When WMo (Cmmm) is calculated with DFT (PBE), the volume is 16 Å³ per atom.

When Ga2NP (R3m) (at p = 3 GPa) is calculated with PET-MAD-S 1.6 (machine-learned potential), the volume is 15 Å³ per atom.

Experimentally, unstrained TaIr3 (Pm-3m) has a volume of 14.67 Å³/atom (diffraction). We ran DFT (r2SCAN) on L12 TaIr3 (Pm-3m) (+2.25% biaxial strain in the (001) plane) and found that its volume is 15 Å³ per atom.

When Na4HgSb2 (R-3m) is calculated with DFT (PBEsol), the volume is 33 Å³ per atom.

When ordered CdSe0.2Te0.8 (I4/mmm) (at p = 2 GPa) is calculated with DFT (r2SCAN), the volume is 26 Å³ per atom.

When ordered CsSnCl1.5Br1.5 (Pmm2) is calculated with DFT (PBEsol), the volume is 36 Å³ per atom.

When NaCuS (P4/nmm) (+2% (001) biaxial strain) is calculated with DFT (r2SCAN), the volume is 17 Å³ per atom.

When Au2AgIn (P3m1) is calculated with DFT (PBEsol), the volume is 18 Å³ per atom.

We ran DFT (r2SCAN) on HfZrO4 (P-4m2) (+1.5% biaxial strain in the (100) plane) and found that its volume is 11 Å³ per atom.

We ran DFT (PBEsol) on tetragonal SrHfO3 (I4/mcm) and found that its volume is 13 Å³ per atom.

When LiCu3 (I4/mmm) is calculated with DFT (PBEsol), the volume is 12 Å³ per atom.

When Co3CuIn2 (P-6m2) (at p = 12 GPa) is calculated with DFT (PBEsol), the volume is 13 Å³ per atom.

When Sr2VMoO6 (Fm-3m) is calculated with DFT (r2SCAN) (remark: not the ground state; doubtful), the volume is 12 Å³ per atom.

Experimentally, unstrained CdIn2O4 (Fd-3m) has a volume of 13.75 Å³/atom (diffraction). We ran DFT (PBE) on spinel cadmium indate (Fd-3m) (uniaxial [110] strain of +1%) and found that its volume is 15 Å³ per atom.

When ordered W0.5Mo0.5S2 (P-3m1) is calculated with PBE+D3(BJ), the volume is 17 Å³ per atom.

When ordered Hf0.5Ti0.5O2 (P2/c) (uniaxial [001] strain of +1%) is calculated with DFT (PBE), the volume is 11 Å³ per atom.

We ran PBE+D3(BJ) on SbNbSe4 (P-6m2) and found that its volume is 23 Å³ per atom.

When ScCuOTe (Pmm2) is calculated with DFT (r2SCAN), the volume is 18 Å³ per atom.

Experimentally, PtSn2 (Fm-3m) has a volume of 22.19 Å³/atom (diffraction). When fluorite-type PtSn2 is calculated with DFT (PBEsol), the volume is 22 Å³ per atom.

In experiments on InS (Pnnm), the volume is 23.29 Å³/atom (diffraction). When InS (Fm-3m) is calculated with DFT (PBEsol), the volume is 22 Å³ per atom.

We ran DFT-LDA on Al2PBr (P-6m2) (at 4 GPa) and found that its volume is 22 Å³ per atom.

We ran MACE-MPA-0 (machine-learned potential) on MnVO4 (Cmcm) (uniaxial [100] strain of -1.5%) (remark: doubtful: it relaxed to a cell whose proportions differ from the given one's by over 8%) and found that its volume is 13 Å³ per atom.

We ran PBE+U on LiMn3Co2O8 (Cm) and found that its volume is 11 Å³ per atom.

Experiment gives unstrained GeO2 (P42/mnm) a volume of 9.22 Å³/atom (diffraction). We ran DFT (PBEsol) on germania (C2221) (+1% (001) biaxial strain) and found that its volume is 17 Å³ per atom.